Calculated properties

InAu (space group Pnma), +2.4% uniaxial deformation along [100]; r2SCAN; cell volume per atom: 21.3 Å³/atom
Ca3HfTiO7 (space group I4mm), at 12 GPa; PBEsol; electron band mass: 0.60 m_0
Al4Pt2V (space group R-3m); HSE06 (remark: not the ground state); cell volume per atom: 15.5 Å³/atom
lithium orthoantimonate (Li3SbO4) (space group I4/mmm); TASK; theoretical minimum direct energy gap: 3.389 eV
Mg5PbSe4Te2 (space group P3m1); PBEsol; cell volume per atom: 30.3 Å³/atom
Bi6O8Se (space group R-3); HLE16; electron band mass: 0.59 m_0
Ag2Au5Ni (space group I4/mmm); r²SCAN+rVV10; electronic DOS in a window of about ±0.2 eV centered on the Fermi energy: 0.393 states/eV per atom
NiPt2 (space group Cmcm), keeping the Ir2Ni lattice; MACE-MPA-0 (machine-learned potential); Voigt–Reuss–Hill shear modulus: 95.04 GPa; polycrystalline Young's modulus (Hill): 259.2 GPa; νH: 0.364; longitudinal wave speed cL in a polycrystal: 4.905 km/s; polycrystalline transverse sound velocity: 2.268 km/s; θD from the mean sound velocity: 319.9 K
SrCsCO3F (space group P-6m2), (11-20) in-plane biaxial strain of -3%, no out-of-plane cell relaxation; PBEsol; electron band mass: 0.51 m_0
Ge2MnTe4 (space group R-3m), +1.5% biaxial strain in the (0001) plane, other dimensions held; r²SCAN+rVV10; electronic DOS in a window of about ±0.2 eV centered on the Fermi energy: 0.422 states/eV per atom; spin polarisation near the Fermi level: 58.73 %; largest local spin magnetic moment μ_spin: 3.923 μ_B; average in-plane stress (tensile positive): 1.472 GPa
Ca2ZnS3 (space group P-3m1); WC; lowest q = 0 optical phonon frequency ν_opt (minus sign if imaginary): 86.81 cm⁻¹
Ti3V2C3N2 (space group I4/mmm); r2SCAN; formation enthalpy: -1.22 eV/atom
PdAg9 (space group P4/m); r2SCAN; theoretical energy gap: 0.00 eV
GeBi6Te10 (space group R-3m); rev-vdW-DF2; electron band mass: 0.11 m_0
Zr2CrAg (space group P4/mmm); PBEsol; bulk modulus B: 124 GPa
FeNiB2 (space group Amm2); AM05; magnetic moment: 0.23 Bohr magnetons per atom
OsZr2Si2 (space group C2/m); HSE03; electronic DOS in a window of about ±0.2 eV centered on the Fermi energy: 0.288 states/eV per atom
Cr2Rh3 (space group I4/mmm), +4.5% shear strain between [110] and [001]; PBEsol+DMFT; theoretical energy gap: 0.00 eV
KCsAs3 (space group Fmmm); r2SCAN; hole effective mass (harmonic mean over directions): 0.511 m_0
MoAl3C4 (space group R-3m); PBEsol; bulk modulus B: 230 GPa
AgCu3Al8 (space group C222); MACE-MPA-0 (machine-learned potential); formation enthalpy: -0.09 eV/atom
NiMnYGe2 (space group I-4m2); PET-OMat-S (machine-learned potential); bulk modulus B: 92 GPa
Ga2La (space group P6/mmm), -1% uniaxial deformation along [1-100]; MS2; cell volume per atom: 23.3 Å³/atom; vs experiment: unstrained Ga2La (P6/mmm): volume = 23.79 Å³/atom (diffraction)
CsIH6 (space group R-3m); rSCAN; theoretical minimum direct energy gap: 1.992 eV